{"compound": "Mo₈NiCr₇B₈", "space_group": "Cm", "method": "GGA-PBEsol", "density of states within about 0.4 eV of the Fermi level [states/eV per atom]": 0.722, "energy of mixing from CrMoB and NiMoB in the P4/nbm structure [meV/atom]": 7.674}
{"compound": "Cs2AuH5", "space_group": "I4mm", "method": "HSE", "computed gap between filled and empty levels [eV]": 2.272}
{"compound": "stannite ZnCu₂GeS₄", "system": "vanadium on the Zn site, site fraction 1/4", "method": "MACE-MPA-0+D3(BJ) (machine-learned potential)", "substitution energy [eV]": 0.64}
{"compound": "rock salt ZnO", "system": "Ag on the Zn site (Ag_Zn), site fraction 1/16", "experiment": "undoped ZnO (P63mc): band gap 3.4 eV", "method": "HSE", "remark": "doubtful: a hybrid seldom loses a moment, so this one has probably kept a false state from its start", "computed widest gap near the Fermi level [eV]": 1.389, "computed gap between filled and empty levels [eV]": 0.000, "net spin moment of the cell [μB]": 0.000, "largest spin moment on one atom [μB]": 0.000}
{"compound": "AuPtCu₇", "space_group": "Imm2", "method": "GGA-PBEsol", "density of states within about 0.4 eV of the Fermi level [states/eV per atom]": 0.316, "energy of mixing from Pt8Au and Cu8Au in the Immm structure [meV/atom]": -60.52}
{"compound": "Mo₂V₂Ge₃Si₅", "space_group": "Amm2", "system": "W on the vanadium site (W_V) (next to 3 Ge and 7 Si), site fraction 1/6", "method": "r²SCAN", "lattice constant a [Å]": 9.110, "lattice constant b [Å]": 4.558, "lattice constant c [Å]": 7.927, "mean distance from the doped site to its 10 nearest neighbours [Å]": 2.643, "change in volume per atom [%]": 0.440}
{"compound": "GeBiTe₃", "space_group": "P-31m", "method": "rev-vdW-DF2", "elastic constant C44 [GPa]": 10.93, "highest zone-centre vibration of the computed cell [cm⁻¹]": 277.2, "Poisson's ratio (Hill average)": 0.260}
{"compound": "HgAg₄Ge₂S₇", "space_group": "Cc", "system": "Ga on the Ge site (Ga_Ge) (site 1 of 2), site fraction 1/4", "method": "HSE", "computed widest gap near the Fermi level [eV]": 1.554, "computed gap between filled and empty levels [eV]": 0.000}
{"compound": "Y₅LaSb₆(010) slab", "space_group": "C2/m", "system": "13.1 Å thick layer", "method": "GGA-PBEsol", "work function [eV]": 4.03}
{"compound": "Ga₂SrSi₂(11-20) slab", "space_group": "P-3m1", "system": "8.4 Å thick layer", "method": "sX-LDA", "remark": "doubtful: the gap is so narrow that the bands may be crossed or inverted", "computed smallest direct gap [eV]": 0.325}
{"compound": "CoAuF₆", "space_group": "P-1", "method": "rev-vdW-DF2", "net moment [μB/atom]": 0.50}
{"compound": "V₂CaO₅", "space_group": "P2₁/m", "method": "vdW-DF2", "largest spin moment on one atom [μB]": 0.899}
{"compound": "CaPtSiGe2", "space_group": "I4mm", "system": "(100) surface, 4.4 Å film", "method": "r²SCAN", "mean distance to the nearest neighbour [Å]": 2.574, "distance between the film's outermost nuclei [Å]": 2.950, "shortest distance between two atoms [Å]": 2.369}
{"compound": "Cu₂MoTi₃(110) slab", "space_group": "P4/mmm", "system": "6.7 Å thick layer", "method": "r²SCAN+SOC", "density of states within about 0.2 eV of the Fermi level [states/eV per atom]": 1.221}
{"compound": "SnZn₂Mg₃(110) slab", "space_group": "P4/mmm", "system": "7.0 Å thick layer", "method": "BEEF-vdW", "density of states within about 0.2 eV of the Fermi level [states/eV per atom]": 0.377}
{"compound": "BaAgSi", "space_group": "Immm", "system": "(100) surface, 4.5 Å film", "method": "GGA-PBEsol", "remark": "doubtful", "density of states within about 0.2 eV of the Fermi level [states/eV per atom]": 0.561}
{"compound": "RuScK₂O₆", "space_group": "Fm-3m", "method": "OFR2", "density of states within about 0.4 eV of the Fermi level [states/eV per atom]": 0.404}
{"compound": "Au₆GeBi₂", "space_group": "P-3m1", "method": "MVS", "density of states within about 0.2 eV of the Fermi level [states/eV per atom]": 0.270}
{"compound": "MnSr₃N₃", "space_group": "P6₃/m", "system": "P on the N site (P_N), site fraction 1/12", "method": "r²SCAN", "lattice constant c [Å]": 5.320, "mean distance from the doped site to its nearest neighbour [Å]": 2.157, "change in volume per atom [%]": 5.715}
{"compound": "Pt2CoPdNi4Si4", "space_group": "I4mm", "method": "vdW-DF2", "density of states within about 0.4 eV of the Fermi level [states/eV per atom]": 0.486, "energy of mixing from PtPdNi2Si2 and PtCoNi2Si2 in the P4mm structure [meV/atom]": -0.266}
{"compound": "ScPd", "space_group": "Pm-3m", "system": "neutral Sc vacancy, 32-atom cell", "method": "r²SCAN", "density of states within about 0.4 eV of the Fermi level [states/eV per atom]": 0.613}
{"compound": "Al₃Ga₃B₂P₈", "space_group": "R3m", "system": "Si on the Ga site (Si_Ga) (site 2 of 3), Si doping level: 16.7%", "method": "GGA-PBEsol", "remark": "doubtful", "net spin moment of the cell [μB]": 0.213, "largest spin moment on one atom [μB]": 0.014}
{"compound": "NbTa₃Ru₄C₆", "space_group": "P1", "method": "r²SCAN", "energy of formation [eV/atom]": -0.19}
{"compound": "FePt2Zn", "space_group": "P4/mmm", "method": "GGA-PBEsol", "elastic constant C12 [GPa]": 104.5, "elastic constant C13 [GPa]": 176.3, "elastic constant C33 [GPa]": 280.5, "elastic constant C44 [GPa]": 105.7, "largest spin moment on one atom [μB]": 2.998, "Poisson's ratio (Hill average)": 0.319}
{"compound": "RhBa₄P", "space_group": "P-1", "method": "r²SCAN", "computed band gap [eV]": 0.00}
{"compound": "WPt5", "space_group": "R32", "system": "neutral Pt vacancy (next to 9 Pt and 3 W), 24-atom cell, W-rich", "method": "SOGGA", "defect formation energy [eV]": 1.54}
{"compound": "Pb₃Mg₃P₂TeO₁₄", "space_group": "P321", "experiment": "band gap 4.96 eV (trigonal)", "method": "MN12-SX", "computed widest gap near the Fermi level [eV]": 4.675, "computed gap between filled and empty levels [eV]": 4.675}
{"compound": "AgAuScY", "system": "(110) film, approx. thickness 10 Å, Mg instead of the outermost Ag", "method": "DFT-LDA", "density of states within about 0.2 eV of the Fermi level [states/eV per atom]": 0.991}
{"compound": "Mg6Ag2Ga", "space_group": "P-3m1", "system": "neutral Mg vacancy (next to 4 Ag and 10 Mg), 36-atom cell, from the pure elements", "method": "r²SCAN", "remark": "doubtful", "defect formation energy [eV]": 0.25}
{"compound": "CrLa₂O₆", "space_group": "C2/c", "system": "S on the O site (S_O) (site 3 of 3), site fraction 1/24", "method": "r²SCAN+rVV10", "substitution energy [eV]": 3.53}
{"compound": "RhLaSi", "space_group": "P2₁3", "system": "Ge on the Si site (Ge_Si), site fraction 1/8", "method": "r²SCAN+SOC", "remark": "doubtful: it includes the strain energy of another functional's geometry", "substitution energy [eV]": 0.25}
{"compound": "InAu₂Ca", "space_group": "P6₃/mmc", "method": "r²SCAN", "energy of formation [eV/atom]": -0.68}